{"formula": "SrMn2P2", "sg": "P-3m1", "xc": "LDA", "remark": "doubtful", "volume [Å³ per atom]": 16.8}
{"formula": "Ge₂SSe", "sg": "R3̄m", "xc": "r²SCAN", "volume [Å³ per atom]": 20.9}
{"formula": "SnFe₃", "sg": "Fm3̄m", "xc": "r²SCAN", "volume [Å³ per atom]": 13.7, "measured": "SnFe3 (P63/mmc): volume = 13.98 Å³/atom (diffraction)"}
{"formula": "SnCr₂PbO₆", "sg": "P4mm", "xc": "rev-vdW-DF2", "volume [Å³ per atom]": 12.8}
{"formula": "W₄S₃Se₄Te", "sg": "P3m1", "case": "at 2 GPa", "xc": "GFN1-xTB (tight binding)", "volume [Å³ per atom]": 17.6}
{"formula": "HfZrCN", "sg": "Cm", "case": "+3% biaxial strain in the (010) plane", "xc": "CHGNet 0.3.0 (machine-learned potential)", "volume [Å³ per atom]": 12.8}
{"formula": "MgHg2S2Se", "sg": "P3m1", "xc": "PET-OMAD-S (machine-learned potential)", "volume [Å³ per atom]": 25.5}
{"formula": "Ni₄Mn₃LiO₁₂", "sg": "Im3̄", "xc": "PBE+U", "volume [Å³ per atom]": 9.9}
{"formula": "Cu", "xc": "PBEsol", "volume [Å³ per atom]": 11.3, "measured": "volume = 11.81 Å³/atom (diffraction)"}
{"formula": "Cs2Na2Sb2O5", "sg": "Cm", "case": "+1% biaxial strain in the (010) plane", "xc": "MACE-MPA-0 (machine-learned potential)", "volume [Å³ per atom]": 26.1}
{"formula": "cubic BaZrO3", "sg": "Pm-3m", "case": "at 6 GPa", "xc": "PBE", "volume [Å³ per atom]": 14.6, "measured": "BaZrO3 (Pm-3m) at ambient pressure: volume = 14.73 Å³/atom (diffraction)"}
{"formula": "GeBiSbS₄", "sg": "I4̄m2", "case": "at 8 GPa", "xc": "MACE-MPA-0 (machine-learned potential)", "volume [Å³ per atom]": 21.6}
{"formula": "Mg₂CaLi", "sg": "P4/mmm", "case": "+1.2% biaxial strain in the (001) plane", "xc": "PBE+D3(BJ)", "volume [Å³ per atom]": 24.7}
{"formula": "CsCl-type ZnAg", "xc": "r²SCAN", "volume [Å³ per atom]": 15.6, "measured": "volume = 15.72 Å³/atom (diffraction)"}
{"formula": "CuCo", "sg": "Imma", "xc": "PBEsol", "volume [Å³ per atom]": 11.0}
{"formula": "Ru₂PtMn₃Sb₃", "sg": "P3m1", "xc": "PET-OMat-S (machine-learned potential)", "volume [Å³ per atom]": 19.1}
{"formula": "VO₂", "sg": "Fd3̄m", "xc": "CHGNet 0.3.0 (machine-learned potential)", "volume [Å³ per atom]": 12.3, "measured": "VO2 (P21/c): volume = 9.84 Å³/atom (diffraction)"}
{"formula": "GaInN₂", "sg": "P3m1", "case": "+4.5% biaxial strain in the (0001) plane", "xc": "GFN1-xTB (tight binding)", "volume [Å³ per atom]": 15.9}
{"formula": "NbHf₂TiO₈", "sg": "Pmmm", "case": "-1.2% biaxial strain in the (100) plane", "xc": "PBEsol", "volume [Å³ per atom]": 11.6}
{"formula": "Ga₄P₂SbAs", "sg": "Cm", "case": "-1.2% biaxial strain in the (001) plane", "xc": "GFN1-xTB (tight binding)", "volume [Å³ per atom]": 24.0}
{"formula": "ZrSi₃O₈", "sg": "P2/m", "xc": "PBEsol", "volume [Å³ per atom]": 9.1}
{"formula": "Tb4Mn3C6", "sg": "R-3m", "xc": "PBE", "volume [Å³ per atom]": 13.8}
{"formula": "Ge₃SiO₈", "sg": "C2/m", "case": "-0.8% uniaxial strain along [100]", "xc": "PET-OMAD-S (machine-learned potential)", "volume [Å³ per atom]": 9.0}
{"formula": "cubic PbHfO3", "sg": "Pm-3m", "xc": "PBEsol", "volume [Å³ per atom]": 14.0, "measured": "PbHfO3 (Pbam): volume = 14.12 Å³/atom (diffraction)"}